DFT results

formula & space group & case & functional & remark & bulk modulus B [GPa] & measured \\
\hline
SnSiO4 & F-43m & - & SevenNet-l3i5 (machine-learned potential) & - & 98 & - \\
In$_{3}$GaP$_{3}$Sb & Pm & - & PET-MAD-S 1.6 (machine-learned potential) & - & 59 & - \\
hcp Cd & P63/mmc & - & SevenNet-0 (machine-learned potential) & - & 40 & bulk modulus = 46.7 GPa (hcp) \\
Ag & - & - & GFN1-xTB (tight binding) & - & 113 & bulk modulus = 100.7 GPa (300 K) \\
Li$_{3}$Bi & P6$_{3}$/mmc & - & DFT (PBE) & - & 26 & - \\
hexagonal K3Bi & P63/mmc & - & PET-OMAD-S (machine-learned potential) & - & 11 & - \\
SnGe & P63/mmc & - & r2SCAN meta-GGA & - & 59 & - \\
Ti$_{3}$VO$_{8}$ & Cm & - & MACE-MPA-0 (machine-learned potential) & - & 157 & - \\
YAlN$_{2}$ & P$\bar{6}$m2 & - & r2SCAN meta-GGA & - & 155 & - \\
AuCu3-type YIn$_{3}$ & - & - & DFT (PBEsol) & - & 63 & - \\
AlBP$_{2}$ & P$\bar{6}$m2 & - & PBE+D3(BJ) & - & 54 & - \\
c-BP & - & - & DFT (PBEsol) & - & 169 & bulk modulus = 173 GPa \\
Mg2Cd4Se3Te3 & P3m1 & - & MACE-MPA-0+D3(BJ) (machine-learned potential) & - & 41 & - \\
TiMoCoAl & Pmmm & - & PET-OMat-S (machine-learned potential) & - & 163 & - \\
HfMgP2 & R-3m, no. 166 & - & PET-OMAD-S (machine-learned potential) & - & 91 & - \\
chalcopyrite MgGeAs$_{2}$ & - & lattice parameters set to MgSiAs$_{2}$ values & MACE-MPA-0 (machine-learned potential) & - & 70 & - \\
NaLaSn$_{2}$S$_{6}$ & P4/mmm & - & PET-OMat-S (machine-learned potential) & - & 53 & - \\
GaAlNP & P-6m2 & - & SevenNet-0 (machine-learned potential) & - & 114 & - \\
GaAlAsSb & R3m & - & DFT (PBE) & - & 55 & - \\
MgCr2O4 & I41/amd & - & DFT (PBEsol) & - & 180 & MgCr2O4 (spinel, Fd-3m): bulk modulus = 189 GPa \\
wurtzite GaSb & P63mc & - & DFT (PBE) & - & 45 & GaSb (zincblende, F-43m): bulk modulus = 57.8 GPa \\
SnSi$_{3}$ & P$\bar{4}$m2 & - & PET-OMat-S (machine-learned potential) & - & 69 & - \\
Ti3Co3SiGe2 & P-62c & - & MACE-MPA-0 (machine-learned potential) & - & 182 & - \\
Rh$_{2}$NiCu$_{2}$ & Immm & - & SevenNet-0 (machine-learned potential) & - & 200 & - \\
MgZnSn$_{2}$O$_{6}$ & R3 & - & SevenNet-0+D3(BJ) (machine-learned potential) & - & 152 & - \\
Hf$_{3}$Zr$_{3}$Al$_{6}$C$_{10}$ & P3m1 & - & PET-OMAD-S (machine-learned potential) & - & 196 & - \\
Sn2SbAuS5 & P3m1 & - & PET-OMAD-S (machine-learned potential) & - & 28 & - \\
ZrGeO$_{4}$ & P2$_{1}$/c & - & DFT (PBE) & - & 195 & ZrGeO4 (I41/a): bulk modulus = 238 GPa (high-pressure angle-dispersive powder X-ray diffraction) \\
W$_{4}$Mo$_{3}$ & Fmm2 & - & PET-OMAD-S (machine-learned potential) & - & 280 & - \\
ZrSiC$_{2}$ & R3m & - & PET-MAD-S 1.6 (machine-learned potential) & doubtful: the cell is unstable against strain in DFT & 157 & - \\
half-Heusler LiZnAs & F-43m & - & DFT (PBEsol) & - & 60 & - \\
PdNi$_{3}$Si$_{4}$ & Pm & - & PET-OMat-S (machine-learned potential) & - & 158 & - \\